In$_{3}$N$_{2}$As in I$\bar{4}$m2, #119
functional: hybrid DFT (HSE06)
volume: 19.1 Å³ per atom

Li$_{2}$HPSe$_{4}$ in P1, #1
functional: DFT (r2SCAN)
energy of formation: -0.60 eV per atom

AlPd$_{2}$Nb in P6$_{3}$/mmc, #194, in the HfPd$_{2}$Al lattice
functional: DFT (r2SCAN)
density of states within about 0.2 eV of the Fermi level: 0.757 states/eV per atom

MnNiV2O7 in C2, -4.5% uniaxial strain along [001], other dimensions held
functional: DFT (LDA)
remark: not the ground state
net moment: 0.40 μB per atom

Ge$_{2}$As$_{2}$Te$_{5}$ in P$\bar{3}$m1, #164
functional: r²SCAN+rVV10
theoretical smallest direct gap: 0.414 eV

Al$_{4}$Ni$_{2}$IrPt in Amm2, #38
functional: DFT (PBEsol)
volume: 12.8 Å³ per atom

RbGaP in C2/m
functional: PET-MAD-S 1.6 (machine-learned potential)
energy of formation: -0.51 eV per atom

Zn$_{4}$Ag$_{4}$Au in I4/mmm, #139
functional: DFT (r2SCAN)
theoretical band gap: 0.00 eV

SnGe$_{5}$Pb$_{2}$ in Pmm2, #25, uniaxial strain ε = -1.5% along [001]
functional: DFT (r2SCAN)
longest distance from Pb to its first shell of neighbours: 2.852 Å
mean transverse strain: 0.495 %

Rh$_{3}$NbB in Pm$\bar{3}$m, #221
functional: DFT (r2SCAN)
bulk modulus: 252 GPa

pyrite-type ZnO$_{2}$
functional: hybrid DFT (HSE06)
lattice constant a: 4.896 Å
density: 5.510 g/cm³
mean distance to the nearest neighbour: 1.677 Å
shortest distance from Zn to its first shell of neighbours: 2.113 Å
longest distance from Zn to its first shell of neighbours: 2.113 Å
observed: a = 4.871 Å (cubic, X-ray diffraction), density = 5.5 g/cm³

AlFe$_{6}$Si in P4/mmm, #123
functional: PBEsol+SOC
net moment: 1.66 μB per atom
observed: Fe3Al0.5Si0.5 (alloy, Fm-3m): saturation moment per atom = 1.18 μB (spontaneous magnetisation at 300 K, vibrating sample magnetometer)

Ga$_{4}$Pd$_{2}$CaSrSi$_{2}$ in C2, #5
functional: DFT (PBEsol)
density of states within about 0.2 eV of the Fermi level: 0.294 states/eV per atom

Nb$_{3}$ZrC$_{2}$P$_{2}$ in P3m1, #156
functional: HSE12s+SOC
volume: 13.8 Å³ per atom

AsTe in Fm$\bar{3}$m, #225, shear strain of +1.2% between the [001] and [110] directions
functional: SCAN
density of states within about 0.2 eV of the Fermi level: 0.482 states/eV per atom
mean Fermi velocity: 16.27 10⁵ m/s

SiO$_{2}$ in C2/m, #12
functional: GW (G₀W₀@r²SCAN)
theoretical smallest direct gap: 9.107 eV
observed: SiO2 (P42/mnm): optical gap = 8.75 eV (single crystal, 290 K, optical absorption threshold)

NiCo$_{4}$WSi$_{9}$ in R3m, #160, uniaxial strain ε = -1.2% along [1$\bar{1}$00]
functional: DFT (PBEsol)
volume: 12.8 Å³ per atom

AlPGeS in P3m1, #156
functional: rSCAN
remark: doubtful: it includes the strain energy of another functional's geometry
energy of formation: -0.56 eV per atom

PdHf$_{2}$N in Cmcm, #63, uniaxial strain ε = +2% along [100]
functional: hybrid DFT (HSE06)
theoretical band gap: 0.00 eV

La2PdMgSb2O2 in P-4m2
functional: DFT (r2SCAN)
density: 6.505 g/cm³
mean distance to the nearest neighbour: 2.587 Å
lattice constant a: 4.141 Å
lattice constant c: 10.19 Å
mean distance from the Mg site to its 8 nearest neighbours: 2.857 Å

Mo$_{9}$Ta$_{3}$W$_{4}$ in Pm$\bar{3}$m, #221
functional: EAM (force field)
volume: 16.1 Å³ per atom

Ni$_{3}$PtZr$_{2}$Si$_{4}$ in P$\bar{4}$m2, #115
functional: AM05
density of states within about 0.2 eV of the Fermi level: 0.480 states/eV per atom

Sn$_{2}$Ni$_{2}$NbY in R3m, #160
functional: MACE-MPA-0 (machine-learned potential)
elastic constant C44: 61.57 GPa
Poisson's ratio (Hill average): 0.280
longitudinal speed of sound in a polycrystal: 5.126 km/s
transverse speed of sound in a polycrystal: 2.835 km/s
elastic Debye temperature: 347.7 K

PtRhScMg in P4/nmm, #129
functional: HSE12s
remark: doubtful: it includes the strain energy of another functional's geometry
energy relative to the F-43m order: -6.593 meV/atom

Ba2Pb2Sb2O in I4/mmm
functional: DFT (r2SCAN)
density of states within about 0.2 eV of the Fermi level: 0.155 states/eV per atom

ScO$_{2}$ in C2/m, #12
functional: HSE12
volume: 10.4 Å³ per atom

Al$_{5}$SiTe$_{4}$ in I4/m, #87
functional: PET-OMat-S (machine-learned potential)
remark: without LO-TO splitting
top optical phonon: 334 cm⁻¹

PtReSe$_{2}$Te$_{2}$ in P$\bar{3}$m1, #164
functional: LDA (VWN)
net moment: 0.17 μB per atom

Mg4NiPtS8 in C2/m, +1.6% uniaxial strain along [100]
functional: SCAN+rVV10
remark: doubtful: the average over energy may be far from the value at the Fermi level itself, and can even change the other way
density of states within about 0.4 eV of the Fermi level: 0.304 states/eV per atom

TaAlPb$_{2}$O$_{6}$ in P4/mmm, #123
functional: evGW@r²SCAN
onset of strong absorption (10 per μm): 5.089 eV
reflectance at 589 nm: 16.05 %
refractive index at 589 nm: 2.336
extinction coefficient at 589 nm: 0.000
refractive index at 193 nm: 3.487
extinction coefficient at 193 nm: 1.492

Mo3Si4C7 in R3m, at 2.5 GPa
functional: DFT (r2SCAN)
volume: 11.2 Å³ per atom

Sn$_{4}$Rh in P3$_{1}$21, #152, (11$\bar{2}$0) plane strained biaxially by +1%
functional: hybrid DFT (HSE06)
theoretical band gap: 0.00 eV